We ran r2SCANh on Y2InGaAl3Sb7 in Cm (remark: doubtful) and found that its theoretical band gap is 0.4 eV.

We ran LDA+U on NbO2 in No. 42 and found that its volume is 12 Å³ per atom. In the lab, NbO2 (I41/a) shows a volume of 11.72 Å³/atom (diffraction).

We ran DFT (PBEsol) on 2H delafossite CuGaO2 (under uniaxial strain of +2% in the [0001] direction, other dimensions fixed) and found that its electron effective mass is 0.44 electron masses.

We ran r2SCAN-L on PtTi4Al5 in No. 83 (under uniaxial strain of +2.4% in the [001] direction, other dimensions fixed) and found that its theoretical band gap is 0.0 eV.

When Hf2Nb2B3 in No. 12 (biaxially strained by +2% in the (001) plane) is calculated with optPBE-vdW, the theoretical band gap is 0.0 eV.

We ran HSE06 hybrid DFT on PdPt3In4 in Im-3m (+1.5% uniaxial strain along [110]) and found that its theoretical band gap is 0.0 eV.

We ran WC on HgZn4S3Se2 in No. 44 and found that its hole mass (harmonic mean over directions) is 0.277 m_e.

When Al3B2Sb5 in No. 119 (biaxially strained by -4.5% in the (001) plane, cell otherwise fixed) is calculated with r2SCAN meta-GGA (remark: doubtful: two programs disagree under PBEsol), the energy relative to the unstrained cell is 53.69 meV/atom.

When ScB3N4 in No. 215 (P-42m configuration) is calculated with B3PW91, the median energy of the optical transitions is 10.37 eV.

When MgAl2Te4 in No. 40 is calculated with r2SCAN meta-GGA, the hole mass (harmonic mean over directions) is 0.628 m_e, the shear modulus (Hill average) is 16.13 GPa, the Young's modulus (Hill average) is 41.00 GPa, the Poisson's ratio (Hill average) is 0.271 and the longitudinal speed of sound in a polycrystal is 3.478 km/s.

When VMo2PtTe8 in No. 10 is calculated with optB88-vdW, the density of states within about 0.4 eV of the Fermi level is 0.727 states/eV per atom, the spin polarisation near the Fermi level is 19.74 % and the largest spin moment on one atom is 1.699 μB.

We ran vdW-DF-cx on RhCo3Ag in R3m and found that its magnetic moment is 1.1 μB per atom.

We ran HISS on MnAu5 in No. 65 and found that its volume is 17 Å³ per atom.

We ran SevenNet-l3i5 (machine-learned potential) on Co2PtAl3 in No. 123 and found that its lowest optical phonon at the zone centre (negative if imaginary) is 73.03 cm⁻¹.

We ran TASK on Li2BaNb2O7 in No. 139 and found that its theoretical band gap is 2.5 eV.

We ran BEEF-vdW on Cd4Sb2Te in No. 139 and found that its volume is 35 Å³ per atom.

When Nb4Ru5Pt in No. 12 is calculated with r2SCAN meta-GGA, the lattice constant a is 14.40 Å, the lattice constant b is 4.170 Å, the lattice constant c is 5.473 Å, the density is 11.47 g/cm³, the mean distance to the nearest neighbour is 2.638 Å and the β of the conventional cell is 109.1 °.

We ran HSE06+D3(BJ) on TiSe2 in No. 205 and found that its theoretical band gap is 0.0 eV. In experiments on TiSe2 (1T, normal (undistorted) phase, P-3m1), the band gap is 0.08 eV (single crystal, ARPES).

When ScZr2Au3Al3 in No. 38 (biaxially strained by +2% in the (001) plane) is calculated with HSE06 hybrid DFT, the density of states within about 0.2 eV of the Fermi level is 0.327 states/eV per atom, the energy relative to the unstrained cell is 9.863 meV/atom and the mean in-plane stress, positive in tension is 4.041 GPa.

We ran r2SCAN+rVV10 on HfWVTe6 in No. 156 and found that its magnetic moment is 0.1 μB per atom.

When C8H12P4 in No. 2 (at a pressure of 3 GPa) is calculated with rVV10 (remark: doubtful), the electron effective mass is 1.34 electron masses.

We ran DFT (PBEsol) on CrTiNbN3 in No. 107 (remark: not the ground state) and found that its lattice constant a is 3.012 Å, its lattice constant c is 12.61 Å, its density is 6.817 g/cm³ and its mean distance to the nearest neighbour is 2.031 Å.

We ran r2SCAN meta-GGA on Ni6ZnPb in No. 187 and found that its formation energy is 0.1 eV per atom.

We ran r2SCAN meta-GGA on double perovskite Ba2MoNiO6 in Fm-3m (remark: not the ground state) and found that its Poisson's ratio (Hill average) is 0.276, its longitudinal speed of sound in a polycrystal is 6.071 km/s, its transverse speed of sound in a polycrystal is 3.378 km/s and its elastic Debye temperature is 475.8 K.

We ran r2SCAN+D3(BJ) on Zr2PtS6 in No. 164 and found that its elastic constant C13 is 12.84 GPa, its elastic constant C33 is 37.93 GPa, its elastic constant C44 is 13.68 GPa and its Poisson's ratio (Hill average) is 0.218.

We ran SG4 on UWN4 in No. 123 (biaxially strained by +0.5% in the (001) plane) and found that its density of states within about 0.2 eV of the Fermi level is 0.391 states/eV per atom, its energy relative to the unstrained cell is 1.056 meV/atom and its mean in-plane stress, positive in tension is 3.332 GPa.

When LaOs2Hg2C in No. 123 is calculated with PET-OMAD-S (machine-learned potential), the volume is 18 Å³ per atom.

When Nb3Ta2Mo4 in No. 164 is calculated with DFT (PBEsol) (remark: without LO-TO splitting), the highest zone-center phonon is 247 cm⁻¹.

When Hf2Ni4ZnGa in No. 164 is calculated with DFT-LDA (remark: doubtful: it includes the strain energy of another functional's geometry), the formation energy is -0.5 eV per atom.

We ran DFT (PBEsol) on Rh6AgAuZn4 in I4/mmm and found that its elastic constant C33 is 231.9 GPa, its elastic constant C44 is 119.5 GPa, its Poisson's ratio (Hill average) is 0.350, its longitudinal speed of sound in a polycrystal is 4.925 km/s, its transverse speed of sound in a polycrystal is 2.366 km/s and its elastic Debye temperature is 329.8 K.

When NaPdSb in No. 194 is calculated with r2SCAN meta-GGA, the volume is 20 Å³ per atom.

When PbHgS2 in No. 123 is calculated with HSE06 hybrid DFT, the theoretical band gap is 0.0 eV.